Computed values

LDA run on CsMg4PAs2 (P4/mmm, #123), at 3 GPa finished: V/N = 23 Å3/atom
GGA-PBEsol run on LiLuNiSn (F-43m, #216), (001) plane strained biaxially by -1% finished: strain energy E_s = 2.057 meV atom⁻¹, mean biaxial stress (tension positive) = -1.891 GPa
LDA (VWN) run on Pt4Ag (I4/m, #87) finished: calculated bandgap = 0.0 eV
GGA-PBEsol run on CsNaMg2Sb2 (P4mm, #99) finished: elastic modulus C13 = 10.68 GPa, elastic modulus C33 = 22.28 GPa, elastic modulus C44 = 4.24 GPa, VRH Poisson's ratio = 0.288, speed of sound (longitudinal, polycrystalline) = 2.887 km/s, shear sound speed (polycrystalline) = 1.575 km/s
GGA-PBEsol run on Zn2Cu (P4/nmm, #129), (001) plane strained biaxially by -2.4% finished: lowest zone-centre optic mode frequency (negative when imaginary) = 72.54 cm⁻¹
AM05 run on MnCo2Pd (P4mm, #99), at 9 GPa finished: V/N = 12 Å3/atom
PBE0 run on CsRbAl2S4 (C2, #5) (remark: doubtful: it includes the strain energy of another functional's geometry) finished: energy of mixing ΔE_mix (reference states: RbAlS2 and CsAlS2, both in space group C2/c) = 3.019 meV atom⁻¹
r²SCAN run on MgGeP2O8 (C2/m, #12), +1% uniaxial strain parallel to [001] finished: strain energy E_s = 0.364 meV atom⁻¹, σ (uniaxial, tension positive) = 1.114 GPa
HISS+SOC run on Ni6GeSi2 (P-6) finished: N(E) within ~0.2 eV of E_F = 0.203 states/eV per atom
HSE06+D3(BJ) run on 2H-WSe2 (P6_3/mmc, #194) finished: calculated bandgap = 1.5 eV; vs experiment: band gap = 1.2 eV (2H, bulk, indirect)
r2SCAN+SOC run on CuAl (Pm, #6) finished: N(E) within ~0.2 eV of E_F = 0.264 states/eV per atom
HSE run on RaSrBr4 (R-3m) finished: calculated min. direct gap = 5.571 eV
r2SCAN+D3(BJ) run on Cs4Na2AsP (P-6m2) finished: hole conductivity effective mass (directional harmonic mean) = 2.631 m₀
r2SCAN+D3(BJ) run on hexagonal GaTe (P6_3/mmc, #194), +1.2% uniaxial strain parallel to [1-100] finished: V/N = 31 Å3/atom; vs experiment: unstrained GaTe (C2/m): volume = 29.94 Å³/atom (diffraction)
rev-vdW-DF2 run on Ba3Ti2O7 (Fmm2, #42), at 7.5 GPa finished: V/N = 14 Å3/atom
PET-OMat-S (machine-learned potential) run on Zr3N2 (R-3m), at 3 GPa finished: V/N = 14 Å3/atom
GGA-PBEsol run on Rb2HgBr3Cl (Cm, #8) finished: bulk elastic modulus = 18 GPa
GGA-PBEsol run on fluorite-type AuAl2, (001) plane strained biaxially by +1.2% (remark: without LO-TO splitting) finished: maximum zone-center phonon frequency (no LO-TO splitting) = 275 cm⁻¹
rVV10 run on MoZr3STe7 (P3m1, #156) finished: bulk elastic modulus = 32 GPa
r²SCAN run on W2Co6AlCu3 (I4mm, #107) (remark: doubtful) finished: magnetization M = 0.4 μB per atom
PET-MAD-S 1.6 (machine-learned potential) run on Hf2InS (R3m, #160) finished: arithmetic mean of the Voigt and Reuss shear moduli = 47.71 GPa, E_VRH = 126.6 GPa, elastic modulus C11 = 176.5 GPa, elastic modulus C12 = 93.70 GPa, elastic modulus C13 = 99.43 GPa, elastic modulus C33 = 160.4 GPa
GGA-PBEsol run on CaZrN2 (R-3m) (remark: without LO-TO splitting) finished: maximum zone-center phonon frequency (no LO-TO splitting) = 604 cm⁻¹
r²SCAN run on Hf4GaPb (I422) finished: calculated bandgap = 0.0 eV
LAK run on CsCdAs (P4/nmm, #129) finished: m_e* = 0.25 m₀